| Crystal | Symmetry | Case | Method | Result | measured |
|---|---|---|---|---|---|
| CsCo2NbS6 | C2 | temperature: 300 | Boltzmann equation in r2SCAN | mean lattice thermal conductivity in r2SCAN at 300 K 1.04 W/(m K); lattice thermal conductivity in its worst direction at 300 K by the Boltzmann equation in r2SCAN 0.46 W/(m K); ratio of the best direction's lattice thermal conductivity to the worst's at 300 K by the Boltzmann equation in r2SCAN 3.00; mean width of the phonons, as a share of their frequency, at 300 K by the Boltzmann equation in r2SCAN 3.9 %; share of the lattice thermal conductivity that is tunnelling between modes at 300 K by the Boltzmann equation in r2SCAN 15 % | - |
| betaII-lithium orthovanadate | - | - | Boltzmann equation in r2SCAN | mean lattice thermal conductivity in r2SCAN at 300 K 16.4 W/(m K) | - |
| Cs2CaSiO4 | P21/m | temperature: 300 | Boltzmann equation in r2SCAN | mean lattice thermal conductivity in r2SCAN at 300 K 1.38 W/(m K); lattice thermal conductivity in its worst direction at 300 K by the Boltzmann equation in r2SCAN 1.03 W/(m K); ratio of the best direction's lattice thermal conductivity to the worst's at 300 K by the Boltzmann equation in r2SCAN 1.50; mean width of the phonons, as a share of their frequency, at 300 K by the Boltzmann equation in r2SCAN 3.2 %; share of the lattice thermal conductivity that is tunnelling between modes at 300 K by the Boltzmann equation in r2SCAN 13 % | - |
| LiCaCl₃ | C2/c | temperature: 300 | Boltzmann equation in r2SCAN | mean lattice thermal conductivity in r2SCAN at 300 K 1.35 W/(m K) | - |
| K3TmU3O12 | R-3m | temperature: 300 | Boltzmann equation in r2SCAN | mean lattice thermal conductivity in r2SCAN at 300 K 3.01 W/(m K); lattice thermal conductivity in its worst direction at 300 K by the Boltzmann equation in r2SCAN 2.89 W/(m K); ratio of the best direction's lattice thermal conductivity to the worst's at 300 K by the Boltzmann equation in r2SCAN 1.13; mean width of the phonons, as a share of their frequency, in r2SCAN at 300 K 4.1 %; share of the lattice thermal conductivity that is tunnelling between modes at 300 K by the Boltzmann equation in r2SCAN 21 % | - |
| wolframite-type scandium tantalate | P2/c | temperature: 300 | Boltzmann equation in r2SCAN | mean lattice thermal conductivity in r2SCAN at 300 K 9.4 W/(m K); lattice thermal conductivity in its worst direction at 300 K by the Boltzmann equation in r2SCAN 6.73 W/(m K); ratio of the best direction's lattice thermal conductivity to the worst's at 300 K by the Boltzmann equation in r2SCAN 1.77; mean width of the phonons, as a share of their frequency, at 300 K by the Boltzmann equation in r2SCAN 1.6 %; share of the lattice thermal conductivity that is tunnelling between modes at 300 K by the Boltzmann equation in r2SCAN 4 % | - |
| Y₂OS₂ | P2₁/c | - | Boltzmann equation in r2SCAN | mean lattice thermal conductivity in r2SCAN at 300 K 3.9 W/(m K) | - |
| Nd₂Hf₂O₇ (neodymium hafnate) | Fd3̄m | temperature: 300 | Boltzmann equation in r2SCAN | mean lattice thermal conductivity in r2SCAN at 300 K 1.7 W/(m K); lattice thermal conductivity in its worst direction at 300 K by the Boltzmann equation in r2SCAN 1.70 W/(m K); ratio of the best direction's lattice thermal conductivity to the worst's at 300 K by the Boltzmann equation in r2SCAN 1.00; mean width of the phonons, as a share of their frequency, in r2SCAN at 300 K 7.1 %; share of the lattice thermal conductivity that is tunnelling between modes at 300 K by the Boltzmann equation in r2SCAN 32 % | - |
| BePd₂S₃ | I4̄m2 | temperature: 300 | Boltzmann equation in r2SCAN | mean lattice thermal conductivity in r2SCAN at 300 K 39.7 W/(m K) | - |
| thortveitite-type lutetium pyrosilicate | - | temperature: 300 | Boltzmann equation in r2SCAN | mean lattice thermal conductivity in r2SCAN at 300 K 9.2 W/(m K) | thermal conductivity 4.4 W/(m K) (295 K) |
| ScAlCO | P3m1 | temperature: 300 | Boltzmann equation in r2SCAN | mean lattice thermal conductivity in r2SCAN at 300 K 29.3 W/(m K); lattice thermal conductivity in its worst direction at 300 K by the Boltzmann equation in r2SCAN 27.95 W/(m K); ratio of the best direction's lattice thermal conductivity to the worst's at 300 K by the Boltzmann equation in r2SCAN 1.07; mean width of the phonons, as a share of their frequency, at 300 K by the Boltzmann equation in r2SCAN 0.9 %; share of the lattice thermal conductivity that is tunnelling between modes at 300 K by the Boltzmann equation in r2SCAN 0.0 % | - |
| yttrium orthoaluminate perovskite | - | temperature: 300 | Boltzmann equation in r2SCAN | mean lattice thermal conductivity in r2SCAN at 300 K 11.4 W/(m K); lattice thermal conductivity in its worst direction at 300 K by the Boltzmann equation in r2SCAN 9.91 W/(m K); ratio of the best direction's lattice thermal conductivity to the worst's at 300 K by the Boltzmann equation in r2SCAN 1.27; mean width of the phonons, as a share of their frequency, at 300 K by the Boltzmann equation in r2SCAN 1.5 %; share of the lattice thermal conductivity that is tunnelling between modes at 300 K by the Boltzmann equation in r2SCAN 5 % | thermal conductivity 11 W/(m K) (orthorhombic) |